Computed values

With r2SCAN meta-GGA, we obtain for ScAlP2 (P3m1) (at 1 GPa) a calculated band gap E_g of 1.97 eV. Calculations on YRu2P2 (I4/mmm) with DFT (PBEsol) yield a lowest optical phonon frequency at Γ (imaginary shown as negative) of 114.7 cm^-1. In the lab, MnGa4 (Im-3m) shows a = 5.596 Å (cubic PtHg4 type, 300 K, powder X-ray diffraction). With DFT (PBEsol), we obtain for cubic intermetallic MnGa4 (Im-3m) a cell length a of 5.535 Å, a ρ_calc of 6.537 g/cc, a mean nearest-neighbour (NN) spacing of 2.397 Å, a shortest Mn nearest-neighbour distance of 2.397 Å and a distance from Mn to its farthest first-shell neighbor of 2.397 Å. Calculations on monoclinic MnNiP2S6 (C2) with rev-vdW-DF2 yield an atomic volume of 19.0 Å3/atom. With SevenNet-l3i5 (machine-learned potential), we obtain for HfZrNb2O8 (P-4m2) (remark: without LO-TO splitting) a highest-frequency Γ mode without LO–TO splitting of 595 cm^-1. With DFT (PBE), we obtain for orthorhombic zinc cadmium oxide (Zn2CdO3) (Cmc21) ((001)-plane biaxial strain: +2%) a distance from O to its farthest first-shell neighbor of 2.279 Å and a strain along the (001) plane normal of -2.334 %. With optB86b-vdW, we obtain for CdAl7 (P4/mmm) a DOS within ~0.2 eV of E_F of 0.428 states/eV per atom. Calculations on triclinic intermetallic AlCu (P-1) (uniaxially strained by -2% along [001]) with DFT-LDA yield a DOS within ~0.2 eV of E_F of 0.211 states/eV per atom. With r2SCAN meta-GGA, we obtain for TaHfSi2 (R-3m) a total DOS at the Fermi energy of 0.545 states/eV per atom and a mean magnitude of the group velocity on the Fermi surface of 5.484 10⁵ m/s. Calculations on trigonal strontium mercury tin oxide (SrHg2SnO5) (P3m1) with MS2 (remark: doubtful: it includes the strain energy of another functional's geometry) yield an E_form of -1.06 eV/atom. Calculations on monoclinic ordered YScAl0.5In0.5P3 (P2/m) with r2SCAN meta-GGA yield a DOS within ~0.4 eV of E_F of 0.115 states/eV per atom. As measured, Hf0.5Ti0.5O2 (orthorhombic, Pbcn) has an optical gap of 3.42 eV (nanostructure, nanocrystalline sputtered film, allowed indirect transition, optical transmission). With GW (G0W0 from PBEsol), we obtain for monoclinic ordered Hf0.5Ti0.5O2 (Pc) a calculated band gap E_g of 4.65 eV.